DFT results

Q: What does HSE06@PBE give for the (11-20) facet of Li2NbBiO6 (R-3, No. 148) (7.9 Å thick layer)?
A: The theoretical lowest direct band-gap energy E_dir is 2.423 eV.

Q: What does HSE06@PBE give for α-cristobalite SiO2 (P41212)?
A: The theoretical lowest direct band-gap energy E_dir is 7.567 eV.
When SiO2 (P42/mnm) is measured, the optical gap is 8.75 eV (single crystal, 290 K, optical absorption threshold).

Q: What does HSEsol give for wurtzite BP?
A: The theoretical lowest direct band-gap energy E_dir is 3.607 eV.
Experimentally, BP (F-43m) has a smallest direct gap of 4.25 eV (film, photo- and electroreflectance).

Q: What does HSE06@PBE give for the (11-20) facet of wurtzite CdSe (8.6 Å thick layer)?
A: The theoretical lowest direct band-gap energy E_dir is 2.371 eV.
When bulk CdSe (P63mc) is measured, the band gap is 1.74 eV (300 K).

Task: estimate the HSE06 result for Sn3SiGeC3 (R3m, No. 160).
Answer: theoretical lowest direct band-gap energy E_dir 0.225 eV

Task: estimate the HSE06@PBE result for the (1 1 0) facet of Mg2CdZnO4 (P4mm, No. 99) (11.1 Å thick layer).
Answer: theoretical lowest direct band-gap energy E_dir 3.064 eV

Task: estimate the PBEsol result for the (1 1 0) facet of rock salt MgO (9.0 Å thick layer).
Answer: theoretical lowest direct band-gap energy E_dir 2.036 eV
In the lab, bulk MgO (NaCl type, Fm-3m) shows a band gap of 8.0 eV.

Q: What does r2SCAN give for the (11-20) facet of Ga2NAs (P3m1, No. 156) (7.3 Å thick layer)?
A: The theoretical lowest direct band-gap energy E_dir is 0.770 eV.

Q: What does HSE06@PBE give for a two-dimensional (2D) nanosheet of CdGeI4 (Pm, No. 6) (layer number N = 1)?
A: The theoretical lowest direct band-gap energy E_dir is 3.161 eV.

Task: estimate the PBE+D3(BJ) result for a two-dimensional (2D) nanosheet of WSeTe (P63mc, No. 186) (2L).
Answer: theoretical lowest direct band-gap energy E_dir 0.967 eV

Task: estimate the LAK result for the (1 0 0) facet of HfO2 (P42/nmc, No. 137) (5.3 Å thick layer).
Answer: theoretical lowest direct band-gap energy E_dir 2.947 eV
In experiments on bulk HfO2 (monoclinic, P21/c), the smallest direct gap is 5.61 eV (powder, 300 K, diffuse reflectance).

Task: estimate the HSEsol result for the (100) surface of HgSO4 (Pmn21) (9.8 Å film).
Answer: theoretical lowest direct band-gap energy E_dir 3.536 eV

Task: estimate the HSE06@PBE result for the (010) surface of HfZrO4 (Pmmn) (7.2 Å film).
Answer: theoretical lowest direct band-gap energy E_dir 5.531 eV

Q: What does LDA give for the (11-20) facet of ordered PbS0.5Te0.5 (R-3m, No. 166) (4.4 Å thick layer)?
A: The theoretical lowest direct band-gap energy E_dir is 1.576 eV.

Task: estimate the HSE06 result for a two-dimensional (2D) nanosheet of rhombohedral BiI3 (layer number N = 1).
Answer: theoretical lowest direct band-gap energy E_dir 3.506 eV
Measurements on bulk BiI3 (R-3) find a smallest direct gap of 1.96 eV (single crystal, spectroscopic ellipsometry).

Q: What does HSE06@PBE give for the (1 0 0) facet of theta-Al2O3 (5.8 Å thick layer)?
A: The theoretical lowest direct band-gap energy E_dir is 5.949 eV.
As measured, bulk Al2O3 (sapphire, R-3c) has a band gap of 8.86 eV (perpendicular orientation).

Task: estimate the LDA result for a sheet of Ga2TeSe (R3m) (1 layer).
Answer: theoretical lowest direct band-gap energy E_dir 1.224 eV
Experiment gives GaTe0.5Se0.5 (alloy, monoclinic, C2/m) a band gap of 1.8 eV (nanostructure, photoluminescence).

Task: estimate the TPSS result for the (1 0 0) facet of ordered PbS0.5Se0.5 (P4/nmm, No. 129) (8.6 Å thick layer).
Answer: theoretical lowest direct band-gap energy E_dir 1.313 eV
When bulk PbS0.5Se0.5 (alloy, Fm-3m) is measured, the band gap is 0.33 eV (300 K).

Q: What does GLLB-SC give for the (11-20) surface of GaAlN2 (P3m1) (9.4 Å film)?
A: The theoretical lowest direct band-gap energy E_dir is 4.434 eV.

Task: estimate the HSEsol result for a two-dimensional (2D) nanosheet of MgIn2Se4 (R-3m, No. 166) (layer number N = 1).
Answer: theoretical lowest direct band-gap energy E_dir 1.580 eV

Task: estimate the PBE+D3(BJ) result for SnGeSb4Te8 (Cm) (remark: doubtful: the gap is so narrow that the bands may be crossed or inverted).
Answer: theoretical lowest direct band-gap energy E_dir 0.137 eV

Task: estimate the PBEsol result for the (11-20) facet of KO3Br (R3m, No. 160) (15.1 Å thick layer).
Answer: theoretical lowest direct band-gap energy E_dir 4.009 eV

Q: What does HSE06@PBE give for the (1 1 0) facet of ordered Rb0.5Na0.5F (P4/mmm, No. 123) (5.3 Å thick layer)?
A: The theoretical lowest direct band-gap energy E_dir is 6.322 eV.

Q: What does r2SCAN give for the (0 0 1) facet of Mg2ZnO3 (Immm, No. 71) (18.2 Å thick layer)?
A: The theoretical lowest direct band-gap energy E_dir is 2.023 eV.

Q: What does PBE+D3 give for the (10-11) facet of corundum-type Ga2O3 (6.3 Å thick layer)?
A: The theoretical lowest direct band-gap energy E_dir is 2.374 eV.
As measured, bulk Ga2O3 (corundum, R-3c) has a smallest direct gap of 5.32 eV.

Task: estimate the PBE0@PBE result for orthorhombic-II ZrO2.
Answer: theoretical lowest direct band-gap energy E_dir 5.434 eV
In experiments on ZrO2 (monoclinic, P21/c), the smallest direct gap is 5.3 eV (electron energy loss spectroscopy).

Q: What does HSE06@PBE give for a two-dimensional (2D) nanosheet of BiSbSTe2 (R3m, No. 160) (layer number N = 1)?
A: The theoretical lowest direct band-gap energy E_dir is 1.538 eV.

Task: estimate the PBEsol result for the (11-20) surface of In3NPAs (P3m1) (8.0 Å film).
Answer: theoretical lowest direct band-gap energy E_dir 0.649 eV

Q: What does HSE06@PBE give for the (0 1 0) facet of K4HfCS6 (Imm2, No. 44) (11.3 Å thick layer)?
A: The theoretical lowest direct band-gap energy E_dir is 2.893 eV.

Task: estimate the GLLB-SC result for the (10-10) facet of hexagonal GaP (13.3 Å thick layer).
Answer: theoretical lowest direct band-gap energy E_dir 2.389 eV
Measurements on GaP (wurtzite, P63mc) find a band gap of 2.13 eV (nanostructure, 4 K).

Q: What does r2SCAN give for the (110) surface of zinc-blende SnC (F-43m) (7.1 Å film, hydrogen-capped)?
A: The theoretical lowest direct band-gap energy E_dir is 2.412 eV.

Q: What does rSCAN give for the (0 1 0) facet of Al2GaP2As (Imm2, No. 44) (17.6 Å thick layer)?
A: The theoretical lowest direct band-gap energy E_dir is 1.906 eV.